## ordered NbS0.5Se1.5 in P3m1, no. 156
GFN1-xTB (tight binding) results
remark: without LO-TO splitting
top optical phonon: 316 cm⁻¹

## Sr3PbTi2O9 in P-3m1
PBEsol results
remark: without LO-TO splitting
top optical phonon: 799 cm⁻¹

## Mg2BeCd3Te6 in P3m1, no. 156
PET-MAD-S 1.6 (machine-learned potential) results
remark: without LO-TO splitting
top optical phonon: 461 cm⁻¹

## IrRuZnGa in F-43m, no. 216
PBEsol results
remark: without LO-TO splitting
top optical phonon: 231 cm⁻¹

## C14H20MnN2S10 in P-1, no. 2
rVV10 results
remark: without LO-TO splitting
top optical phonon: 3136 cm⁻¹

## NbIr2 in Fd-3m, no. 227
PET-OMat-S (machine-learned potential) results
remark: without LO-TO splitting
top optical phonon: 273 cm⁻¹

## V4AuAlSi2 in P-6m2, no. 187
PBEsol results
remark: without LO-TO splitting
top optical phonon: 469 cm⁻¹

## ordered SnS0.2Te0.8 in R-3m, no. 166
MACE-MPA-0 (machine-learned potential) results
remark: without LO-TO splitting
top optical phonon: 178 cm⁻¹

## Pb2NbIrO6 in Fm-3m, no. 225
LDA results
remark: without LO-TO splitting
top optical phonon: 829 cm⁻¹

## Cl in Cmce
r2SCAN+D3(BJ) results
remark: without LO-TO splitting
top optical phonon: 504 cm⁻¹
measured: highest zone-centre phonon 540 cm⁻¹ (15 K, Raman spectroscopy)

## Ga2Al2B3N7 in Imm2, no. 44
PBEsol results
remark: without LO-TO splitting
top optical phonon: 1059 cm⁻¹

## NiTi2Ge2 in C2/m
SevenNet-l3i5 (machine-learned potential) results
remark: without LO-TO splitting
top optical phonon: 298 cm⁻¹

## NaLi2AcP2 in P-3m1
PET-OMat-S (machine-learned potential) results
remark: without LO-TO splitting
top optical phonon: 363 cm⁻¹

## Ta4Os2NiPdSn4 in I-4
PBEsol results
remark: without LO-TO splitting
top optical phonon: 241 cm⁻¹

## TiS2, sheet, +2% biaxial strain in its plane
GFN1-xTB (tight binding) results
remark: without LO-TO splitting
top optical phonon: 292 cm⁻¹

## CdAlPS in R3m, no. 160
PBEsol results
remark: without LO-TO splitting
top optical phonon: 420 cm⁻¹

## C2H6Cd in P2_1/c, no. 14, at 6 GPa
r2SCAN+D3(BJ) results
remark: without LO-TO splitting
top optical phonon: 3215 cm⁻¹

## RbHg2GaTe4 in I222
PET-OMAD-S+D3(BJ) (machine-learned potential) results
remark: doubtful: it relaxed to a cell whose proportions differ from the given one's by over 8%; without LO-TO splitting
top optical phonon: 214 cm⁻¹

## Pb4SnSe3Te2 in R-3m, no. 166
PET-OMat-S (machine-learned potential) results
remark: without LO-TO splitting
top optical phonon: 153 cm⁻¹

## ScHf4Fe5 in P4/mmm, no. 123
MACE-MPA-0 (machine-learned potential) results
remark: without LO-TO splitting
top optical phonon: 248 cm⁻¹

## Ta2VWC3 in Cm, no. 8
PET-OMat-S (machine-learned potential) results
remark: without LO-TO splitting
top optical phonon: 737 cm⁻¹

## Rb3NiH6 in Fm-3m, no. 225
N12 results
remark: without LO-TO splitting
top optical phonon: 1612 cm⁻¹

## WMo4Ni in P3m1, no. 156
EAM (force field) results
remark: without LO-TO splitting
top optical phonon: 216 cm⁻¹

## SrMg5Bi4 in P-3m1
SevenNet-l3i5 (machine-learned potential) results
remark: without LO-TO splitting
top optical phonon: 186 cm⁻¹